Simulation summary

InHf2Zr3N4 (C2/m) by optB88-vdW (remark: doubtful: it includes the strain energy of another functional's geometry) → energy of mixing from InHf5N4 and InZr5N4 in the C2/m structure -5.259 meV/atom
TaZn3 (P-6m2) by PBEsol → computed band gap 0.00 eV
ordered In0.5Ga0.5Bi (110) (C2/m), film thickness 12.8 Å by r2SCAN (remark: doubtful) → density of states within about 0.2 eV of the Fermi level 0.377 states/eV per atom
TlCl2Br (Cm), atomically thin sheet, layer count 1 by LDA (remark: doubtful) → electron affinity 5.55 eV
MgGa (11-20) (P-6m2), film thickness 6.3 Å by HSE06 → work function 3.46 eV
Cd4HgS3Te2 (Cm), As substituting for Te (next to 2 Cd and 2 Hg), 1 in 6 by HSE06 → computed widest gap near the Fermi level 0.672 eV, computed gap between filled and empty levels 0.000 eV
MnGaAl (Amm2) by r2SCAN → density of states within about 0.4 eV of the Fermi level 0.436 states/eV per atom, spin polarisation near the Fermi level -18.15 %, largest spin moment on one atom 2.371 μB
Pb2CdSn2S5 (C2/m), neutral S(i) center, 30-atom host supercell, chemical potentials taken from the elemental phases by HSE06 (remark: doubtful: the reference from which the result counts may be unsound) → formation energy 0.78 eV
Cs2TlAs (P2_1/m) by HSE06 → computed widest gap near the Fermi level 0.404 eV, computed gap between filled and empty levels 0.404 eV
nickel(II) aluminate spinel, Co(Ni) center, with 25% cobalt by GAM → spin polarisation near the Fermi level -100 %, net spin moment of the cell 9 μB, largest spin moment on one atom 2.608 μB
TiWB2 (110) (Amm2), film thickness 4.4 Å by PET-MAD-S 1.6 (machine-learned potential) → surface energy 3.38 J/m2
BaSnS3 (010) (Pnma), film thickness 7.9 Å by HSE06 → computed band gap 2.43 eV
VMn2Zn (110) (P4/mmm), film thickness 6.2 Å by PBEsol+DMFT → largest lasting moment of a d shell in the paramagnet 2.431 μB, largest instantaneous moment of a d shell 2.947 μB
ordered InP0.5Sb0.5 (Amm2) by N12 (remark: doubtful: it includes the strain energy of another functional's geometry) → formation energy 0.14 eV/atom
VZn7 (Fm-3m), Mo(V) center, 1 in every 4 substituted by r2SCAN → lattice constant a 7.654 Å, mean distance from the doped site to its 12 nearest neighbours 2.723 Å, change in volume per atom 0.567 %
Zr2MoB6 (P6/mmm), neutral B(i) center, 27-atom host supercell, chemical potentials taken from the elemental phases by PET-OMat-S (machine-learned potential) → formation energy 4.03 eV
YPtP (P-6m2) by PBEsol → density of states within about 0.4 eV of the Fermi level 0.389 states/eV per atom
MgPt8 (I4/mmm), Cu(Pt) center (next to 1 Mg and 11 Pt), 1 in every 24 substituted by r2SCAN → density of states within about 0.4 eV of the Fermi level 0.930 states/eV per atom
ilmenite-type sodium manganese trichloride by PBEsol → volume 22.7 Å³/atom; vs expt.: volume 23.36 Å³/atom (diffraction)
Li4OBr2 (100) (I4/mmm), film thickness 3.9 Å by PBEsol → computed band gap 3.85 eV
Ni5Ga6 (Immm) by vdW-DF-C09 → density of states within about 0.4 eV of the Fermi level 0.421 states/eV per atom
KPtF6 (potassium hexafluoroplatinate(V)) (R-3), (11-20) slab, film thickness 7.4 Å by r2SCAN → surface energy 0.14 J/m2
YSc2In3N6 (P4/mmm), La(Y) center, 1 in every 4 substituted by HSE06 → computed widest gap near the Fermi level 1.086 eV, computed gap between filled and empty levels 1.086 eV
Hf2WIrO8 (Cmmm) by r2SCAN+D3(BJ)-ATM → largest spin moment on one atom 0.543 μB
CrTiTaC3 (Cm), neutral V(Ta) center (site 2 of 2), 24-site supercell by HSE06 → density of states within about 0.4 eV of the Fermi level 0.230 states/eV per atom, spin polarisation near the Fermi level -14.02 %, net spin moment of the cell 0.113 μB, largest spin moment on one atom 1.812 μB
SrIrGe3 (100) (I4mm), film thickness 13.3 Å by r2SCAN → density of states within about 0.2 eV of the Fermi level 0.415 states/eV per atom
Cu4ZnCdSn2S8 (C2) by HSE06 → formation energy -0.54 eV/atom
PtAg2 (P2/m) by r2SCAN → computed band gap 0.00 eV
ordered Cs0.5Rb0.5VN2 (F-43m) by PBEsol (remark: doubtful) → hole mass (harmonic mean over directions) 0.252 m_e
LiAgUF8 (I-4m2) by r2SCAN (remark: doubtful) → mean electron effective mass 7.15 m_e
stannite-type Cu2CdSiTe4, Ca(Cu) center, 1 in every 8 substituted by r2SCAN → computed widest gap near the Fermi level 0.604 eV, computed gap between filled and empty levels 0.000 eV
V4WRu (P4/mmm) by PET-OMat-S (machine-learned potential) → formation energy -0.21 eV/atom